First-principles data

zirconium monogermanide (Cmcm, #63), lattice fixed to that of ZrSi by r2SCAN (remark: without LO-TO splitting) => highest optical phonon frequency at Γ 279 cm-1
Ca3Ag2Si (P4/mmm) by MACE-MPA-0 (machine-learned potential) (remark: without LO-TO splitting) => highest optical phonon frequency at Γ 207 cm-1
CGe5Si2 (Pmm2, #25) by GFN1-xTB (tight binding) (remark: without LO-TO splitting) => highest optical phonon frequency at Γ 424 cm-1
FH2Tl3 (Immm, #71), P = 1.5 GPa by MACE-MPA-0 (machine-learned potential) (remark: without LO-TO splitting) => highest optical phonon frequency at Γ 442 cm-1
Al2Ba3MoO9 (P-3m1, #164), P = 2 GPa by B3LYP+SOC (remark: without LO-TO splitting) => highest optical phonon frequency at Γ 750 cm-1
AlCCl4CuO (P-1, #2), uniaxially strained by -0.5% along [100] by r2SCAN+D3(BJ) (remark: without LO-TO splitting) => highest optical phonon frequency at Γ 2166 cm-1
O3PdTe (P2_1/m, #11), (001) biaxial strain, ε = +1% by rVV10 (remark: without LO-TO splitting) => highest optical phonon frequency at Γ 623 cm-1
GeSi3Sn6 (R3m, #160) by PBEsol (remark: without LO-TO splitting) => highest optical phonon frequency at Γ 355 cm-1
In2NiRh (Fm-3m, #225) by PET-OMat-S (machine-learned potential) (remark: without LO-TO splitting) => highest optical phonon frequency at Γ 165 cm-1
HfNbRuZn (I4/mmm), +2.25% shear strain between [001] and [110] by MACE-MPA-0 (machine-learned potential) (remark: doubtful: it relaxed to a cell whose proportions differ from the given one's by over 8%; without LO-TO splitting) => highest optical phonon frequency at Γ 200 cm-1
BiCuK3MgO6 (C2, #5) by PBEsol (remark: without LO-TO splitting) => highest optical phonon frequency at Γ 529 cm-1
C4Nb2SiTa (P3m1, #156), P = 4.5 GPa by HSE06 (remark: without LO-TO splitting) => highest optical phonon frequency at Γ 763 cm-1
CaMn2P2 (P-3m1), -0.75% uniaxial strain along [0001] by PBEsol (remark: without LO-TO splitting) => highest optical phonon frequency at Γ 406 cm-1
magnesium telluride (R-3m, #166), uniaxially strained by -1% along [11-20] by HSE06+D3 (remark: without LO-TO splitting) => highest optical phonon frequency at Γ 262 cm-1
GeHfO4 (Cmmm) by vdW-DF (remark: without LO-TO splitting) => highest optical phonon frequency at Γ 761 cm-1
C2Ge5PbSi6 (R3m, #160) by MACE-MPA-0 (machine-learned potential) (remark: without LO-TO splitting) => highest optical phonon frequency at Γ 619 cm-1
Na2LiMoF6 (Fm-3m) by PET-OMat-S (machine-learned potential) (remark: without LO-TO splitting) => highest optical phonon frequency at Γ 553 cm-1
Ca2Mg2AsS2Cl (Imm2) by HSE06 (remark: without LO-TO splitting) => highest optical phonon frequency at Γ 312 cm-1
Ba2MnTeO6 (Fm-3m) by PET-OMat-S (machine-learned potential) (remark: not the ground state; without LO-TO splitting) => highest optical phonon frequency at Γ 646 cm-1
HfSiO4 (I41/amd), +1.5% biaxial strain in the (001) plane by r2SCAN (remark: without LO-TO splitting) => highest optical phonon frequency at Γ 1007 cm-1; vs expt.: unstrained HfSiO4 (I41/amd): highest zone-centre phonon 1022 cm⁻¹ (powder, Raman spectroscopy)
CaPd2Y (P4/mmm, #123) by PBEsol (remark: without LO-TO splitting) => highest optical phonon frequency at Γ 216 cm-1
F6Mn2Sr (P-31m, #162) by PBEsol (remark: without LO-TO splitting) => highest optical phonon frequency at Γ 414 cm-1
zinc-blende beryllium monosulfide (F-43m, #216), (110) biaxial strain, ε = -2% by r2SCAN (remark: without LO-TO splitting) => highest optical phonon frequency at Γ 592 cm-1
PbZnBr2I2 (C2/m) by rVV10 (remark: without LO-TO splitting) => highest optical phonon frequency at Γ 137 cm-1
Ag2K2SeTe (P-6m2, #187) by PBEsol (remark: without LO-TO splitting) => highest optical phonon frequency at Γ 169 cm-1
RbCd4P2As (P4/mmm) by PBEsol (remark: without LO-TO splitting) => highest optical phonon frequency at Γ 255 cm-1
Al4Cu2Rh (Cmmm, #65) by PET-OMAD-S (machine-learned potential) (remark: without LO-TO splitting) => highest optical phonon frequency at Γ 369 cm-1
MgSO4 (I41/amd) by r2SCAN (remark: without LO-TO splitting) => highest optical phonon frequency at Γ 1147 cm-1; vs expt.: MgSO4 (Pnma): highest zone-centre phonon 1256 cm⁻¹ (powder, Raman spectroscopy)
GaNiPdTi (F-43m, #216) by PBEsol (remark: without LO-TO splitting) => highest optical phonon frequency at Γ 227 cm-1
HfP2V3 (I4mm, #107), (110) biaxial strain, ε = +0.75% by PET-OMAD-S (machine-learned potential) (remark: without LO-TO splitting) => highest optical phonon frequency at Γ 406 cm-1
BeRbSb (P-6m2, #187) by AM05 (remark: without LO-TO splitting) => highest optical phonon frequency at Γ 490 cm-1
Al3CaFe2 (P4/mmm, #123), shear strain of +1.12% between the [110] and [001] directions by r2SCAN (remark: without LO-TO splitting) => highest optical phonon frequency at Γ 364 cm-1